When V₃HfSi₂C₆ [P3m1] is calculated with optB88-vdW, the volume per atom is 11.8 Å³/atom.

We ran PBEsol+SOC on NaFeO6I [P312] and found that its largest local magnetic moment (spin contribution) is 1.683 Bohr magnetons and its maximum absolute m_orb over all atomic sites is 0.026 Bohr magnetons.

We ran r²SCAN on VNbSe₅ [C2] (remark: doubtful: the cell and its end members may not have kept one structure) and found that its mixing energy relative to Nb₂Se₅ and V₂Se₅ in the C2/c structure is 95.33 meV atom⁻¹.

We ran PET-OMAD-S (machine-learned potential) on rock-salt lanthanum phosphide [Fm3̄m] and found that its volume per atom is 26.9 Å³/atom. In experiments on it, the volume is 27.18 Å³/atom (diffraction).

We ran MACE-MPA-0+D3(BJ) (machine-learned potential) on GaIn₃S₄ [R3m] and found that its elastic stiffness c44 is 7.33 GPa and its VRH Poisson's ratio is 0.208.

We ran AM05 on Ag₃PSe₄ [P4̄3m] and found that its volume per atom is 25.3 Å³/atom.

When SbI₃Br₂Cl₆ [P1̄] (1.5 GPa) is calculated with LDA, the computed smallest direct gap is 0.802 eV.

We ran PET-OMAD-S (machine-learned potential) on AuNb₃ [P4/mmm] and found that its volume per atom is 17.4 Å³/atom. When AuNb3 (Pm-3n) is measured, the volume is 17.73 Å³/atom (diffraction).

We ran PBEsol on HgMgO₂ [C2/c] and found that its cell parameter a is 12.47 angstrom, its b-axis lattice constant is 3.140 angstrom, its c is 5.714 angstrom, its crystallographic density Dx is 8.184 g/cc, its average nearest-neighbour interatomic distance is 2.037 angstrom and its conventional unit cell angle β is 111.2 °.

When Zn₂MgSSe₂ [I4̄m2] (+3% biaxial strain parallel to (100), zero out-of-plane strain) is calculated with HSE06, the computed electronic band gap is 2.68 eV.

We ran LDA on ZrNbSi2O7 [C2] (remark: doubtful: it includes the strain energy of another functional's geometry) and found that its formation energy from the elements is -3.07 eV atom⁻¹.

We ran r²SCAN+SOC on CuV₅ [Cmmm] and found that its density of states within about 0.2 eV of the Fermi energy is 1.005 states/eV per atom.

We ran PBEsol on Ga₃AlAg₆Ba₂ [P6̄m2] and found that its volume per atom is 21.2 Å³/atom.

We ran r²SCAN on cubic antiperovskite PbSr₃O (remark: doubtful: the gap is so narrow that the bands may be crossed or inverted) and found that its computed electronic band gap is 0.06 eV.

We ran SevenNet-0+D3(BJ) (machine-learned potential) on As₂OSeS [P1] and found that its arithmetic mean of the Voigt and Reuss shear moduli is 8.61 GPa, its Hill Young's modulus EH is 22.34 GPa, its maximum zone-centre phonon frequency ω_max of the modelled cell is 683.5 1/cm and its VRH Poisson's ratio is 0.297.

When chalcopyrite copper aluminum disulfide (uniaxial strain ∥ [001]: +3%, transverse dimensions constant) is calculated with r²SCAN+D3(BJ) (remark: without LO-TO splitting), the top zone-centre optical mode is 436 1/cm. When unstrained CuAlS2 (I-42d) is measured, the highest zone-centre phonon is 446 cm⁻¹ (single crystal, 300 K, Raman scattering).

When AuAgPt₈ [P2/m] is calculated with SevenNet-l3i5 (machine-learned potential), the volume per atom is 16.1 Å³/atom.

We ran HSE03 on CoCu2Ni [C2/m] and found that its density of states within about 0.4 eV of the Fermi energy is 0.267 states/eV per atom, its spin polarization near the Fermi level is -15.94 % and its largest local magnetic moment (spin contribution) is 2.134 Bohr magnetons.

We ran HSE06 on Cu₅AgTa₂ [P4/mmm] and found that its formation energy from the elements is 0.23 eV atom⁻¹.

We ran r²SCAN+rVV10 on CuSiO3 [Pmma] (remark: not the ground state) and found that its formation energy from the elements is -2.10 eV atom⁻¹.

When BSe [Fmm2] is calculated with RPA@r²SCAN, the formation energy from the elements is -0.27 eV atom⁻¹.

We ran r²SCAN on BaAsPN₄ [Cc] (remark: without LO-TO splitting) and found that its top zone-centre optical mode is 1013 1/cm.

When HgPbTeSe [Cm] is calculated with HSE06, the computed electronic band gap is 1.26 eV.

We ran PBEsol on Zn3STe2 [P3m1] (remark: without LO-TO splitting) and found that its top zone-centre optical mode is 301 1/cm.

When InMg [P4/mmm] is calculated with HISS, the computed electronic band gap is 0.00 eV.

When Sn4Se7S [Cm] is calculated with rVV10, the formation energy from the elements is -0.32 eV atom⁻¹.

We ran r²SCAN+rVV10 on SnCdAg₂STe₃ [Cm] (remark: doubtful: the gap is so narrow that the bands may be inverted) and found that its directional harmonic mean hole mass ⟨1/mh*⟩⁻¹ is 0.296 m0.

We ran PBEsol on TlNa₂PSe₄ [I4̄2m] (remark: without LO-TO splitting) and found that its top zone-centre optical mode is 411 1/cm.

We ran HISS on Ti₂NbC₂ [R3̄m] and found that its computed electronic band gap is 0.00 eV.

We ran r²SCAN+rVV10 on Mo₅Ti [Cmmm] and found that its density of states within about 0.2 eV of the Fermi energy is 0.439 states/eV per atom.

When Sn₄PbTe₅ [C2/m] is calculated with r²SCAN (remark: without LO-TO splitting), the top zone-centre optical mode is 114 1/cm.

When TiTaNbIr [F-43m] (-1% biaxial strain in the (001) plane) is calculated with PBEsol, the lowest optical phonon frequency at Γ (imaginary shown as negative) is 159.1 1/cm.